Formula	Space group	Case	Method	Remark	Computed electronic band gap [eV]	experiment
ordered Ge0.5Si2.5N4	R-3m, no. 166	external pressure of 9 GPa	HSE06@PBE	-	3.85	-
ordered Ge0.5Si0.5O2	F-43m, no. 216	in the unit cell of HfSiO4	HSE06@PBE	-	3.19	-
YKF4	R-3m, no. 166	-	LDA (VWN)	-	6.76	-
ScAuBr4	C2/m, no. 12	-	PBE+D3(BJ)	-	0.74	-
NbSTe	P63mc, no. 186	-	optB88-vdW	-	0.00	-
BaK2GeO4	I-4, no. 82	external pressure of 6 GPa	WC	-	3.29	-
Ni3Fe5	C2, no. 5	uniaxial [010] strain of -4.5%, laterally clamped	DFT-PBEsol	-	0.00	-
zinc-blende CdTe	F-43m	+3.6% uniaxial strain along [001], other dimensions held	B3LYP+D3(BJ)	-	1.71	unstrained CdTe (F-43m): band gap 1.45 eV (298 K)
AlOs2V	Fm-3m, no. 225	-	DFT (LDA)	-	0.00	-
SnOS	P213, no. 198	under uniaxial strain of +2% in the [110] direction	DFT-r2SCAN	-	0.34	-
AlTlSe2	I4/mcm, no. 140	(100)-plane biaxial strain: +2.25%	DFT-PBEsol	-	0.46	-
GeSb2Te4	-	2D sheet, in the unit cell of SnSb2Te4	DFT-HSE06	doubtful: the step to a band edge, which was taken from another method's bands, may not hold here	0.96	-
ordered MoSSe0.5Te0.5	P3m1, no. 156	(0001)-plane biaxial strain: -1%	GW (G₀W₀@PBE)	-	0.83	-
Cs2Cu2TiSe4	P42/mcm	-	r²SCANh	-	2.17	-
Sn4AuIn4Ag	C2, no. 5	(010)-plane biaxial strain: +2.4%	DFT-PBEsol	-	0.00	-
CdMgHF3	Cmcm, no. 63	(001)-plane biaxial strain: +0.5%	HSE06+D3(BJ)	-	6.01	-
Nb2ZrPb3O9	P4mm, no. 99	-	AM05	-	0.00	-
zinc-blende AlP	F-43m	-	DFT (LDA)	-	1.42	band gap 2.45 eV (300 K, indirect absorption edge)
Ga3PAs2	P63mc, no. 186	-	HSE06@PBE	-	1.29	-
GaTaC2	P3m1	-	DFT-PBE	-	0.00	-
delafossite AlCuO2	R-3m, no. 166	-	HSE03+SOC	-	3.27	-
Ga2CS	R3m, no. 160	under uniaxial strain of -2% in the [0001] direction	HSE06@PBE	-	1.76	-
SnGe3Te4	Cm	-	DFT-PBEsol	-	0.19	-
Cu8Ag6PtNi	Pm, no. 6	(010)-plane biaxial strain: +2.4%	DFT-PBEsol	-	0.00	-
Hf2GeO6	P-3m1	-	PBE0@PBE	-	4.39	-
ordered Hf0.5Ti0.5O2	P-4m2, no. 115	in the unit cell of HfZrO4	r²SCAN+rVV10	-	2.35	Hf0.5Ti0.5O2 (orthorhombic, Pbcn): optical gap 3.42 eV (film, as deposited, indirect allowed transition, XPS Hf:Ti 0.48:0.52, optical absorption)
ordered CdSe0.2Te0.8	I-4, no. 82	-	HSE06@PBE	-	1.38	CdSe0.2Te0.8 (alloy, F-43m): band gap 1.43 eV (photoluminescence)
Sn3N4	I-43d	-	DFT-PBE	-	0.35	Sn3N4 (Fd-3m): band gap 1.6 eV (powder, soft X-ray absorption and emission spectroscopy)
RbKCl2	P4/mmm	+0.5% uniaxial strain along [100]	GW (G₀W₀@PBE)	-	7.66	-
L12 Au3Ni	-	under uniaxial strain of +3% in the [110] direction	RPBE	-	0.00	-
RuNiCu2	Cm	-2% biaxial strain in the (100) plane	DFT-PBE	-	0.00	-
Sb2Te3	Pnma	+3% biaxial strain in the (100) plane, other dimensions held	r²SCAN0	doubtful	1.65	unstrained Sb2Te3 (tetradymite, R-3m): band gap 0.3 eV (298 K)